InGa3Al4Sb8 (R3m) by DFT-HSE06 -> cell volume per atom 29.9 Å3/atom
Sn2ZrS3Se3 (P3m1), under an applied pressure of 2 GPa by rVV10 -> cell volume per atom 23.8 Å3/atom
YNi4Cu (F-43m) by TM -> cell volume per atom 13.0 Å3/atom
Cd2Zn5S5Te2 (R3m) by vdW-DF2 -> cell volume per atom 26.4 Å3/atom
AlGeSb (R-3m) by SG4 -> cell volume per atom 27.3 Å3/atom
Cs2SrMg2S4 (C2/m), (001) biaxial strain, ε = +0.8% by PBEsol+D3(BJ) -> cell volume per atom 27.7 Å3/atom
CsKBe2Br6 (Cm), -1.5% biaxial strain in the (100) plane by mBEEF -> cell volume per atom 33.2 Å3/atom
Hg2Zn3SSe4 (R3m) by DFT-PBEsol -> cell volume per atom 24.1 Å3/atom
rock-salt calcium telluride (Fm-3m), (110) biaxial strain, ε = +1.5% by MACE-MPA-0+D3(BJ) (machine-learned potential) -> cell volume per atom 31.8 Å3/atom; vs measured: unstrained CaTe (Fm-3m): volume 31.93 Å³/atom (diffraction)
CaTaNO2 (P4mm) by SevenNet-l3i5 (machine-learned potential) -> cell volume per atom 13.5 Å3/atom
BaPbNb2O6 (Fm-3m), at 7.5 GPa by r²SCAN+SOC -> cell volume per atom 13.1 Å3/atom
spinel titanium disulfide, (110) biaxial strain, ε = -2.25% by OFR2 -> cell volume per atom 18.5 Å3/atom; vs measured: unstrained TiS2 (C2/m): volume 39.12 Å³/atom (diffraction)